Calculated properties

When a sheet of MoS3Se3W2 (Cm) (2-layer slab) is calculated with PBE+D3(BJ), the cleavage energy is 0.6 J/m2.
When a sheet of SSe5Sn3 (Cm) (4-layer slab) is calculated with r²SCAN+rVV10, the calculated smallest direct gap is 0.974 eV. Experimentally, bulk SSe5Sn3 (alloy, P-3m1) has an optical gap of 1.41 eV (300 K, piezoreflectance).
When a sheet of GaSbTe3 (R3m) (3-layer slab) is calculated with PBE+D3(BJ) (remark: doubtful), the work function is 4.5 eV.
When a neutral copper vacancy in cuprite (Cu2O) (O-rich environment, 48 atoms per supercell) is calculated with GGA-PBE, the formation energy is -0.2 eV.
We ran r²SCAN on a neutral hydrogen vacancy (site 1 of 2) in H2LiN (C2) (32 atoms per supercell, pure elements as reference) (remark: doubtful: it includes the strain energy of another functional's geometry) and found that its formation energy is 2.3 eV.
We ran PBE+D3(BJ) on an antimony substitutional on molybdenum in ordered W0.5Mo0.5S0.5Se1.5 (P3m1) (on 1 of 4 sublattice sites) and found that its calculated widest gap near the Fermi level is 0.232 eV and its calculated gap between filled and empty levels is 0.000 eV.
We ran GGA-PBE on a bismuth substitutional on cadmium (site 3 of 3) in ordered Cd0.6Hg0.4Te (Cm) (on 1 of 9 sublattice sites) and found that its lattice constant c is 19.39 Å, its mean distance from the doped site to its 4 nearest neighbours is 3.075 Å and its change in volume per atom is 2.430 %.
When a neutral arsenic vacancy (next to 1 Al and 3 Ga) in ordered In0.25Ga0.5Al0.25As (P3m1) (32 atoms per supercell, pure elements as reference) is calculated with PBE+D3(BJ) (remark: doubtful: it includes the strain energy of another functional's geometry), the formation energy is 3.1 eV.
We ran GGA-PBEsol on PdSe(10-10) surface (P63/mmc) (thickness t = 6.6 Å) and found that its surface energy is 0.5 J/m2.
We ran GGA-PBEsol on an iron substitutional on copper in Cu2MgO3 (Pmmn) (dopant: Fe, 12.5%) and found that its density of states within about 0.4 eV of the Fermi level is 0.405 states/eV per atom, its spin polarisation near the Fermi level is -21.67 %, its net spin moment of the cell is 3.193 μB and its largest spin moment on one atom is 2.703 μB.
When a sheet of SnGeS2Se2 (Pm) (2 layers) is calculated with rev-vdW-DF2 (remark: doubtful), the electron affinity is 6.2 eV.
When CN2Ti3 (C2/c) is calculated with MACE-MPA-0 (machine-learned potential), the volume is 10 Å³/atom.
When a niobium substitutional on zirconium in ordered Hf1.5Zr0.5MoN3 (R3) (on 1 of 4 sublattice sites) is calculated with GGA-PBEsol, the density of states within about 0.4 eV of the Fermi level is 0.393 states/eV per atom.
We ran PET-OMat-S (machine-learned potential) on a neutral tellurium vacancy (next to 3 Ge and 3 Sb) in AlGe2SbTe5 (P3m1) (36 atoms per supercell, pure elements as reference) (remark: doubtful: it includes the strain energy of another functional's geometry) and found that its formation energy is 1.6 eV.
When ordered Mg0.25Cd0.75S (Amm2) is calculated with GGA-PBE, the lattice constant a is 4.148 Å, the lattice constant b is 8.287 Å and the lattice constant c is 11.70 Å.
When a neutral tungsten vacancy in S2Se2TaW (P3m1) (24 atoms/cell) is calculated with vdW-DF-C09, the density of states within about 0.4 eV of the Fermi level is 0.641 states/eV per atom.
When a sheet of ordered GaTe0.25Se0.5S0.25 (P2/m) (2-layer slab) is calculated with HSE06@PBE, the calculated band gap is 2.1 eV.
When O substituting for N in WC-type NbN (P-6m2) (under +1.5% of biaxial strain in the (0001) plane, 1 in 18) is calculated with GGA-PBE, the lattice constant a is 2.999 Å, the lattice constant c is 2.874 Å, the mean distance from the doped site to its 6 nearest neighbours is 2.274 Å and the change in volume per atom is 0.162 %.
We ran GGA-PBEsol on the (101) surface of CdIn2Se4 (I-42m) (15.5 Å film) and found that its mean distance to the nearest neighbour is 2.565 Å, its distance between the film's outermost nuclei is 14.65 Å and its shortest distance between two atoms is 2.468 Å.
When a neutral W vacancy in W (Im-3m) (32-atom cell, from the pure elements) is calculated with spline MEAM (force field), the formation energy is 3.2 eV. Experimentally, W (bcc, Im-3m) has a vacancy formation energy of 3.95 eV.
We ran GGA-PBEsol on Bi3Sb(010) surface (Cm) (thickness t = 4.5 Å) and found that its work function is 4.3 eV.
We ran revPBE on neutral hydrogen in an interstitial position in L12 Ag3In (Pm-3m) (32 atoms/cell) (remark: doubtful: the k-mesh, or the interpolation on it, may be too coarse) and found that its density of states within about 0.4 eV of the Fermi level is 0.285 states/eV per atom.
When the (010) surface of TaNb5P6 (Imm2) (15.1 Å film) is calculated with GGA-PBE, the calculated band gap is 0.0 eV.
We ran DFT-LDA on a selenium substitutional on chlorine in a sheet of CdCl2 (on 1 of 24 sublattice sites) (remark: doubtful: it includes the strain energy of another functional's geometry) and found that its substitution energy is 3.1 eV.
When zinc-blende CdTe(110) surface (thickness t = 6.9 Å) is calculated with GGA-PBEsol, the mean distance to the nearest neighbour is 2.775 Å, the distance between the film's outermost nuclei is 4.981 Å and the shortest distance between two atoms is 2.764 Å.
When an oxygen substitutional on fluorine (1-fold site) in F4Sn (I4/mmm) (25% O doping, +0.8% biaxial strain in the (001) plane) is calculated with HSE06+D3(BJ) (remark: doubtful: differences from other cells or methods may come from unequal k-meshes, smearings or other settings), the largest spin moment on one atom is 0.831 μB.
When GeO4Zr(010) surface (Cmmm) (thickness t = 13.5 Å) is calculated with HSE06@PBE, the ionization potential is 8.7 eV.
We ran GGA-PBEsol on Co2CrO6Pd3(010) surface (C2/m) (thickness t = 4.3 Å) and found that its work function is 4.5 eV.
When N3Sc2Y(010) surface (Immm) (thickness t = 7.0 Å) is calculated with revPBE, the calculated smallest direct gap is 0.226 eV.
We ran r²SCAN on the (101) surface of SrFe2As2 (I4/mmm) (7.5 Å film) (remark: doubtful: it includes the strain energy of another functional's geometry) and found that its surface energy is 0.5 J/m2.
We ran GGA-PBEsol on the (100) surface of Na3Sn (I4/mmm) (7.2 Å film) and found that its mean distance to the nearest neighbour is 3.134 Å, its distance between the film's outermost nuclei is 4.923 Å and its shortest distance between two atoms is 3.016 Å.
We ran GGA-PBE on NPTi2(11-20) surface (R-3m) (thickness t = 7.9 Å) and found that its mean distance to the nearest neighbour is 2.156 Å, its distance between the film's outermost nuclei is 7.105 Å and its shortest distance between two atoms is 2.014 Å.